Compound  Symmetry  Case  Theory  Cell volume per atom [Å³/atom]  observed
O12Pb5Sn3  P1  +1% biaxial strain in the (001) plane  DFT-PBEsol  15  -
AgCu3  Pmmm  -  DFT-PBEsol  13  -
HfSnO4  Cmmm  at 2.5 GPa  sX-LDA  12  -
Hf2S4SnTe2  Cm  -  r2SCAN+D3(BJ)  27  -
Ir2Si2W  P-3m1  -  OFR2  15  -
In2SbBi  I-42d  -  r2SCAN+SOC  37  -
N2ScY  C2/m  -  DFT-PBEsol  13  -
NbIr3  Pm-3m  -  DFT-PBEsol  15  volume = 14.72 Å³/atom (diffraction)
K5AuAs2  R-3m  -  DFT (r2SCAN)  32  K5AuAs2 (P63/mmc): volume = 34.15 Å³/atom (diffraction)
YSc2InN4  Cmmm  +0.5% biaxial strain in the (001) plane  revTPSS  13  -
YAsTe  P4/nmm  at 4.5 GPa  DFT-PBEsol  23  -
C6Hf4MoNb  C2/m  -  r2SCAN+SOC  12  -
GaLiPt  P63/mmc  -  PET-OMat-S (machine-learned potential)  15  -
AlHPRb  P63mc  -  DFT (r2SCAN)  22  -
ordered Mg0.375Zn0.625S0.875Se0.125  P3m1  -  DFT (r2SCAN)  21  -
BaCdGa  P63/mmc  -  PET-OMAD-S (machine-learned potential)  30  -